BLYP gives tetragonal intermetallic V₂Mn₃Al (P4/mmm) (remark: doubtful: it includes the strain energy of another functional's geometry) a formation enthalpy of -0.23 eV per atom. EAM (force field) predicts that orthorhombic intermetallic PtPd₂Al (Fmmm) (remark: doubtful) has a lowest zone-center optical phonon frequency (negative if imaginary) of 66.26 1/cm. MACE-MPA-0 (machine-learned potential) predicts that rhombohedral MgCu₃S₂Se₂ (R3m) has a lowest zone-center optical phonon frequency (negative if imaginary) of 37.95 1/cm. DFT-PBEsol gives monoclinic aluminum niobate (AlNbO₄) (P2/c) a B0 of 211 GPa. DFT-HSE06 gives tetragonal intermetallic MnCo₃Pt₂Ni₂ (P4̄m2) (8 GPa) an electronic DOS in a window of about ±0.2 eV centered on the Fermi energy of 0.368 states/eV per atom, a degree of spin polarisation around EF of -37.38 % and a maximum site-projected spin moment of 4.040 μ_B. DFT-PBEsol gives tetragonal intermetallic NbMnNi₂ (I4/mmm) a polycrystalline longitudinal sound velocity of 6.091 km/s, a speed of sound (shear waves, polycrystal) of 3.226 km/s and a ΘD (elastic) of 466.4 K. AM05 predicts that triclinic In₂AsSb (P1) (remark: doubtful: it includes the strain energy of another functional's geometry) has an energy relative to the Pmc21 ordering of 7.395 meV/atom. PET-OMat-S (machine-learned potential) predicts that Co2Pt4Ni3 (C2/m) has a B0 of 206 GPa. DFT (LDA) gives Li2BeSiTe4 (P1) (remark: doubtful: it includes the strain energy of another functional's geometry) an energy relative to the I4̄ ordering of 131.7 meV/atom. DFT-r2SCAN predicts that In2SnSTe2 (P3m1) (on the lattice of In2GeSTe2) has an electronic DOS in a window of about ±0.2 eV centered on the Fermi energy of 0.423 states/eV per atom. Measurements on C2H8CdI2N4S2 (P21/c) find a volume of 15.94 Å³/atom (293 K, diffraction). r²SCAN+D3(BJ) predicts that C2H8CdI2N4S2 (P21/c) has a volume per atom of 15.4 A^3/atom. EAM (force field) gives cubic intermetallic W₃Au (Pm3̄n) (-1.6% uniaxial strain parallel to [111]) a strain energy of 3.890 meV/atom and a uniaxial tensile stress (negative in compression) of -4.521 GPa. HISS gives tetragonal triuranium silicide ((100) biaxial strain, ε = +2.4%) a strain energy of 23.09 meV/atom and an average in-plane stress (tensile positive) of 7.615 GPa. DFT-r2SCAN gives Y2Pt6Al (C2/m) (-1.5% biaxial strain in the (001) plane) a volume per atom of 17.7 A^3/atom. DFT-PBEsol gives orthorhombic CaLaAuSSe₂ (Cmcm) (remark: without LO-TO splitting) a top zone-centre optical mode of 236 1/cm. In experiments on CdZn3O4 (alloy, P63mc), the band gap is 2.46 eV (film, near-band-edge luminescence). DFT-PBEsol predicts that CdZn3O4 (R-3m) has a computed smallest direct gap of 0.265 eV. optB88-vdW predicts that rhombohedral palladium nickel germanide (PdNi₂Ge₄) (R3̄m) (remark: doubtful: it includes the strain energy of another functional's geometry) has a formation enthalpy of -0.15 eV per atom. PBEsol+DMFT predicts that orthorhombic intermetallic PtCoNi₂Al₄ (Amm2) has a largest lasting magnetic moment of any d shell in the paramagnetic regime of 0.301 μ_B, a largest unscreened (instantaneous) d-shell local moment of 1.335 μ_B and a QP mass enhancement of 1.323. PET-OMat-S+D3(BJ) (machine-learned potential) gives orthorhombic C₂Cl₄N₃P (Cmcm) ((010) biaxial strain, ε = -0.75%) a volume per atom of 19.3 A^3/atom. r²SCAN+rVV10 gives monoclinic C₆H₅N₃OS (P2₁) a computed smallest direct gap of 2.835 eV. DFT-r2SCAN gives hexagonal intermetallic YRu₂Li₃ (P6/mmm) a crystallographic density Dx of 5.283 g cm⁻³, a mean nearest-neighbour distance of 2.617 Å, a cell parameter a of 4.935 Å, a unit cell dimension c of 4.647 Å and a mean distance d_avg of the 8 nearest atoms from the Li site of 2.597 Å. DFT-PBEsol gives rhombohedral beryllium copper sulfide (BeCu₄S₅) (R3m) ((112̄0) biaxial strain, ε = +1%) an electronic DOS in a window of about ±0.2 eV centered on the Fermi energy of 0.625 states/eV per atom, a strain energy of 1.243 meV/atom and an average in-plane stress (tensile positive) of 1.302 GPa. rev-vdW-DF2+U gives triclinic CuInSnTeSe₃ (P1) (+2.4% uniaxial strain parallel to [010]) a computed smallest direct gap of 0.502 eV. N12 predicts that Ti2InN (R-3m) has a formation enthalpy of -1.05 eV per atom. PET-MAD-S 1.6 (machine-learned potential) gives trigonal InBN₂ (P3m1) a volume per atom of 10.5 A^3/atom. optB88-vdW gives tetragonal tin bismuth oxide (SnBiO₄) (I4̄m2) a formation enthalpy of -1.27 eV per atom. DFT-HSE06 predicts that cubic intermetallic MgZrPdZn (F4̄3m) has a computed energy band gap of 0.00 eV. DFT-PBEsol predicts that monoclinic Sr₂CuN₂O₈ (C2/m) (remark: doubtful: two programs disagree under PBEsol) has a net spin moment of 0.01 μ_B/atom. DFT-HSE06 gives K2SiAsP (Ima2) a volume per atom of 28.6 A^3/atom. DFT (LDA) gives CuPdNi2Al2 (Amm2) an electronic DOS in a window of about ±0.2 eV centered on the Fermi energy of 0.465 states/eV per atom. PBEsol+SOC predicts that tetragonal gadolinium manganese silicide (GdMn₂Si₂) (I4/mmm) ((001) biaxial strain, ε = +0.8%) has an electronic DOS in a window of about ±0.2 eV centered on the Fermi energy of 0.545 states/eV per atom, a maximum site-projected spin moment of 6.724 μ_B and a magnitude of the largest atomic orbital magnetic moment of 0.028 μ_B. DFT (LDA) predicts that triclinic SnSc₂Se₂Te₂ (P1) (remark: doubtful: it includes the strain energy of another functional's geometry) has an energy relative to the Imm2 ordering of 6.231 meV/atom.